Simulation summary

Calculations on Sn3ZnO4 (space group #25) with PBE+D3(BJ) yield a cell length a of 3.817 angstrom, a unit-cell edge length b of 7.773 angstrom, a cell length c of 4.685 angstrom, a calculated density of 5.800 g/cm³, an average nearest-neighbor distance of 2.124 angstrom and a shortest bond length from O to its first coordination sphere of 1.998 angstrom.
With SevenNet-0 (machine-learned potential), we obtain for Hf2Zr2NbN5 (space group #160) (biaxial ε_∥ = -1.5%, (0001) plane) a strain energy of 4.988 meV per atom and a mean in-plane stress σ_∥ (positive = tensile) of -4.496 GPa.
In the lab, TaV2 (Fd-3m) shows a volume of 15.29 Å³/atom (diffraction). With AM05, we obtain for C15 TaV2 (space group #227) a volume per atom of 14.7 Å^3/atom.
Calculations on YScB2S6 (space group #148) with r²SCAN yield a volume per atom of 20.6 Å^3/atom.
With WC, we obtain for Ca2PI (space group #166) (under uniaxial strain of +2.4% in the [11-20] direction) a calculated min. direct gap of 1.859 eV.
With PET-OMat-S (machine-learned potential), we obtain for TiPdNi2Si4 (space group #6) (biaxially strained by -3% in the (001) plane, cell otherwise fixed) a strain energy of 25.90 meV per atom and a mean in-plane stress σ_∥ (positive = tensile) of -10.59 GPa.
With revPBE, we obtain for Li2PbSi (space group #194) (remark: without LO-TO splitting) a highest-frequency Γ mode without LO–TO splitting of 334 1/cm.
With r²SCAN, we obtain for Ga3In2Sb5 (space group #160) a volume per atom of 31.4 Å^3/atom.
Calculations on H4MnO2BrCl (space group #8) (under uniaxial strain of +0.5% in the [010] direction) with r²SCAN (remark: doubtful) yield a CBM effective mass of 2.39 m_0.
With PBE+U, we obtain for SnHfO3 (space group #221) a bulk elastic modulus of 167 GPa.
Experiment gives unstrained CdSe (P63mc) a volume of 28.05 Å³/atom (diffraction). With PET-OMAD-S (machine-learned potential), we obtain for wurtzite CdSe (space group P63mc) (+2.4% biaxial strain in the (0001) plane) a volume per atom of 28.9 Å^3/atom.
Calculations on NbW7 (space group #10) with PBEsol yield a calculated density of 18.02 g/cm³, an average nearest-neighbor distance of 2.729 angstrom, a cell length a of 2.740 angstrom, a unit-cell edge length b of 8.969 angstrom, a cell length c of 5.253 angstrom and a lattice parameter β (conventional cell) of 100.0 deg.